We ran PET-OMat-S (machine-learned potential) on the (110) surface of Ti2NbCN2 [I4mm] (8.6 Å film) and found that its surface energy is 1.14 J/m².

When alpha-strontium metatantalate is calculated with evGW0@r²SCAN, the calculated widest gap near the Fermi level is 5.108 eV and the calculated gap between filled and empty levels is 5.108 eV. In the lab, it shows a band gap of 4.4 eV (powder, diffuse-reflection absorption spectroscopy).

We ran hybrid DFT (HSE06) on a Ti_Y center in Pt9SbY2 [P4/mmm] (1 of 4 replaced) and found that its density of states within about 0.4 eV of the Fermi level is 0.334 states/eV per atom.

We ran DFT (r2SCAN) on a Cu_Si center in orthorhombic dicobalt silicide (1 of 8 replaced) and found that its density of states within about 0.4 eV of the Fermi level is 0.749 states/eV per atom, its spin polarisation near the Fermi level is -46.24 %, its net spin moment of the cell is 15.28 μB and its largest spin moment on one atom is 1.430 μB.

We ran DFT (r2SCAN) on VCl3 (vanadium(III) chloride) [P-31m] and found that its net magnetic moment is 0.50 μB per atom.

When a Sb_Cu center in wurtzite-stannite copper zinc silicon sulfide (1 of 8 replaced) is calculated with HISS, the calculated widest gap near the Fermi level is 2.004 eV and the calculated gap between filled and empty levels is 2.004 eV. Experimentally, undoped Cu2ZnSiS4 (wurtz-stannite, Pmn21) has a band gap of 2.97 eV (300 K, indirect).

We ran MACE-MPA-0 (machine-learned potential) on Hf2N4NbTi [R3m] and found that its volume is 11.0 Å³ per atom.

We ran MACE-MPA-0+D3(BJ) (machine-learned potential) on CeNaSe2(11-20) [R-3m] (12.7 Å thick film) and found that its surface energy is 0.89 J/m².

When As2Rb3 [C2/c] is calculated with MACE-MPA-0 (machine-learned potential), the volume is 38.9 Å³ per atom.

We ran DFT (PBEsol) on Pt2Te(11-20) [P63/mmc] (7.8 Å thick film) and found that its surface energy is 1.25 J/m².

We ran DFT (r2SCAN) on a neutral v_In center in CaInMg [I4/mmm] (30 atoms per supercell) and found that its density of states within about 0.4 eV of the Fermi level is 0.589 states/eV per atom.

When a (010) film of BeZnS2 (about 7 Å thick ({110} on the underlying cubic axes)) is calculated with hybrid DFT (HSE06), the calculated band gap is 4.13 eV.

When the (11-20) face of Ca2NH (calcium nitride hydride) [R-3m] (3.5 Å thick film) is calculated with GW (G0W0@r²SCAN), the calculated band gap is 2.50 eV.

When the (010) surface of CsAuTe2Se [C2/c] (13.2 Å film) is calculated with DFT (LDA) (remark: doubtful: it includes the strain energy of another functional's geometry), the surface energy is 0.17 J/m².

When a Ba_Nb center in anti-NiAs-type niobium nitride (1 of 24 replaced) is calculated with DFT (LDA), the density of states within about 0.4 eV of the Fermi level is 0.262 states/eV per atom.

When GeSi2Sn3(010) [Cm] (hydrogen-terminated film, 4.2 Å thick) is calculated with DFT (LDA), the calculated smallest direct gap is 1.919 eV.

We ran vdW-DF-C09 on KOsF6 (potassium hexafluoroosmate(V)) [R-3] and found that its largest spin moment on one atom is 1.959 μB.

We ran WC on Ag2Co3Cu2 [R3m] and found that its density of states within about 0.4 eV of the Fermi level is 0.772 states/eV per atom, its spin polarisation near the Fermi level is -59.89 % and its largest spin moment on one atom is 1.697 μB.

When Co2NiPt6(010) [Fmmm] (11.2 Å thick film) is calculated with DFT (r2SCAN), the density of states within about 0.2 eV of the Fermi level is 0.847 states/eV per atom, the spin polarisation near the Fermi level is -50.47 % and the largest spin moment on one atom is 2.252 μB.

When a Cd_In center (next to 4 Sb) in In3NSb2 [I-4m2] (1 of 15 replaced) is calculated with r²SCAN+SOC, the density of states within about 0.4 eV of the Fermi level is 0.246 states/eV per atom.

We ran r²SCAN+SOC on an Y_Th center in FeH6Th [R-3m] (1 of 4 replaced) and found that its net spin moment of the cell is 0.997 μB, its largest spin moment on one atom is 0.430 μB and its largest orbital moment on one atom, in size is 0.004 μB.

When TiAuZnGa [P-1] is calculated with hybrid DFT (HSE06), the density of states within about 0.4 eV of the Fermi level is 0.447 states/eV per atom.

We ran DFT (r2SCAN) on CrB-type tantalum monoboride(100) (6.5 Å thick film) and found that its density of states within about 0.2 eV of the Fermi level is 0.650 states/eV per atom.

We ran DFT (r2SCAN) on Cu2IrRh4 [Imm2] and found that its mean distance from Ir to its 12 nearest neighbours is 2.658 Å.

When CoIr4(0001) [R-3m] (10.8 Å thick film) is calculated with DFT (PBEsol), the mean distance to the nearest neighbour is 2.609 Å, the distance between the film's outermost nuclei is 8.459 Å and the shortest distance between two atoms is 2.560 Å.

We ran vdW-DF on a two-dimensional structure of BrCoTe [Pmmn] (layer count 2) and found that its calculated band gap is 0.00 eV.

We ran hybrid DFT (HSE06) on C4Hf3Zr(110) [P4/mmm] (6.9 Å thick film) and found that its density of states within about 0.2 eV of the Fermi level is 0.108 states/eV per atom.

We ran PET-OMat-S (machine-learned potential) on Hf4MgN5 [I4/m] and found that its bulk modulus is 238 GPa.

We ran MS1 on Zr substituting for Y in KYIn2Cl6 [R3] (1 in 4) and found that its calculated widest gap near the Fermi level is 2.855 eV and its calculated gap between filled and empty levels is 0.000 eV.

When a Ni_Fe center in Fe2TiO5 (ferric titanate) [C2/c] (1 of 8 replaced) is calculated with DFT (PBEsol), the net spin moment of the cell is 2 μB and the largest spin moment on one atom is 3.380 μB.

When a neutral v_Pt center (next to 5 Ni and 7 Pt) in Ni5Pt7 [P2/m] (24 atoms per supercell) is calculated with hybrid DFT (HSE06) (remark: doubtful: the cells may be in different spin or electronic states, so their differences needn't come from the stated change), the density of states within about 0.4 eV of the Fermi level is 0.343 states/eV per atom, the spin polarisation near the Fermi level is -10.80 %, the net spin moment of the cell is 16.07 μB and the largest spin moment on one atom is 1.404 μB.

We ran DFT (r2SCAN) on the (001) face of LuVO4 (lutetium orthovanadate) [P2/c] (7.6 Å thick film) and found that its electron affinity is 4.92 eV.